Computed values

At the r2SCAN+rVV10 level, RbGaSn in P6_3/mmc shows a shear modulus of 20 GPa and a Young's modulus of 48 GPa.
According to r²SCAN, Sr2NiRh in P21/m has a formation energy of -0.15 eV per atom.
According to r²SCAN, wurtzite BP has a density of 2.97 g/cm³, an energy above competing phases of 14 meV/atom and a cohesive energy of 5.26 eV/atom. In the lab, BP (F-43m) shows a cohesive energy of 5.14 eV per atom (with the zero-point energy taken out). In the lab, BP (sphalerite, F-43m) shows a density of 2.9 g/cm³ (low-temperature form).
According to r²SCAN, Ti6NbRh5 in Immm has a shear modulus of 69 GPa and a Young's modulus of 186 GPa.